crystal	symmetry	case	method	remark	result	measured
Pd	Fm-3m	Ta substituting for Pd, 1.85% Ta	r²SCAN+D3(BJ)-ATM	-	density of states within about 0.4 eV of the Fermi level 1.572 states/eV per atom	-
barium iridate	P6<sub>3</sub>mc	-	GGA-PBEsol	-	volume 14.5 Å³/atom	BaIrO3 (Pm-3m): volume = 13.79 Å³/atom (diffraction)
TaNi<sub>6</sub>Zn	P-6m2	substitutional gold on the zinc site (Au<sub>Zn</sub>), 1/6 substitution	HSE	-	substitution energy 1.29 eV	-
trirutile nickel tantalate	-	substitutional vanadium on the tantalum site, 1/8 substitution	OFR2	doubtful: it includes the strain energy of another functional's geometry	substitution energy 2.10 eV	-
BaH<sub>2</sub>TeO<sub>2</sub>F<sub>4</sub>	Pmn2<sub>1</sub>	-	r²SCAN	doubtful	electron effective mass 2.38 m_e	-
Sn<sub>3</sub>Ge<sub>6</sub>Si<sub>14</sub>P	P1	dopants far apart	vdW-DF2	doubtful: it includes the strain energy of another functional's geometry	interaction energy of the pair (negative for attraction) 0.434 eV	-
NbCo<sub>2</sub>Te<sub>3</sub>	P2<sub>1</sub>/m	neutral vacancy on the tellurium sublattice (V<sub>Te</sub>) (next to 3 Co and 2 Nb), 24 atoms per supercell	r²SCAN+rVV10	-	mean outward shift of the defect site's first shell of neighbours -0.038 Å; largest shift of a host atom 0.091 Å	-
Zn<sub>2</sub>Cr<sub>3</sub>AlSe<sub>8</sub>	R-3m	neutral copper interstitial defect (Cu<sub>i</sub>), 28-atom supercell, elemental reference states	MACE-MPA-0 (machine-learned potential)	-	formation energy 0.90 eV	-
Pd<sub>3</sub>NiSb<sub>8</sub>(0001) surface	R-3	7.4 Å thick film	OFR2	doubtful: it includes the strain energy of another functional's geometry	surface energy 1.05 J/m2	-
Ta<sub>4</sub>Rh<sub>5</sub>	I4/mmm	-	r²SCAN+SOC	doubtful: it includes the strain energy of another functional's geometry	formation energy -0.54 eV/atom	-
nickel orthosilicate	Fd-3m	substitutional iron on the nickel site (Fe<sub>Ni</sub>), 1/8 substitution	HSE	-	substitution energy -0.13 eV	-
CuPtSb(010) surface	Cmce	12.0 Å thick film	r²SCAN+D3(BJ)	doubtful: it includes the strain energy of another functional's geometry	surface energy 1.29 J/m2	-
TiSiO4	P-421m	neutral Ti-on-Si antisite, 48-atom cell, from the pure elements	HSE	-	formation energy -1.43 eV	-
CeRuSiH	P4/nmm	-	GGA-PBEsol	-	lattice constant a 4.128 Å; lattice constant c 7.031 Å; density 7.491 g/cm³; mean distance to the nearest neighbour 2.383 Å; shortest distance between two atoms 2.382 Å	a = 4.18, c = 7.512 Å
L12-ordered Au<sub>3</sub>Cu	-	substitutional mercury on the gold site (Hg<sub>Au</sub>), 16.7% Hg substitution	WC	-	density of states within about 0.4 eV of the Fermi level 0.298 states/eV per atom	-
Sc<sub>4</sub>Ir<sub>2</sub>Au	R-3m	substitutional cadmium on the gold site (Cd<sub>Au</sub>), 1/4 substitution	PET-MAD-S 1.6 (machine-learned potential)	-	substitution energy 1.11 eV	-